First-principles data

## CuAlBr4 (C2/m)
PBE+D3(BJ) results
theoretical direct gap Eg,dir: 1.307 eV
lab value: CuAlBr4 (P-42c): optical gap 4.39 eV (powder, diffuse reflectance onset)

## Rb2Ge2Cl3I3 (Pmmm), on the lattice of Rb2Sn2Cl3I3
PBE results
theoretical direct gap Eg,dir: 0.772 eV

## rock-salt LuBi (Fm-3m), -0.8% uniaxial strain along [111]
MACE-MPA-0 (machine-learned potential) results
remark: without LO-TO splitting
top zone-centre optical mode: 113 cm-1

## MgZnO2 (P4mm), +1.5% strain applied along the [001] axis
PBEsol results
lattice constant a: 2.990 Å
cell length c: 12.90 Å
mass per unit volume: 5.254 g/cm3
mean distance to the closest neighbouring atom: 2.114 Å
distance from magnesium to the closest atom in its first coordination shell: 2.114 Å
largest Mg–ligand distance in the first coordination shell: 2.150 Å